Simulation summary

TaCrN2 in P4/mmm | optB88-vdW (remark: doubtful) | mean Fermi velocity: 5.878 10⁵ m/s
MnTe in P6_3/mmc, P = 2 GPa | PBEsol | mean Fermi velocity: 3.013 10⁵ m/s | largest spin moment on one atom: 3.561 μB; vs measured: MnTe (hexagonal NiAs type, P63/mmc) at ambient pressure: ordered moment 4.8 μB (for Mn, neutron diffraction)
FeCo in R-3m | PBEsol | mean Fermi velocity: 2.910 10⁵ m/s | largest spin moment on one atom: 2.439 μB; vs measured: FeCo (Pm-3m): ordered moment 2.9 μB (for Fe, ordered alloy, neutron diffraction and magnetometer)
4H-Ag | r2SCAN (remark: doubtful) | mean Fermi velocity: 13.53 10⁵ m/s
TiMoN2 in P-3m1, P = 15 GPa | revPBE (remark: doubtful) | mean Fermi velocity: 3.610 10⁵ m/s
TiAl2 in Fm-3m | PBE | mean Fermi velocity: 4.071 10⁵ m/s
simple cubic Sn | WC (remark: doubtful) | mean Fermi velocity: 13.49 10⁵ m/s
Pt2SbAs in P-6m2, ε_biax = -1% in the (0001) plane | r2SCAN (remark: doubtful) | mean Fermi velocity: 6.672 10⁵ m/s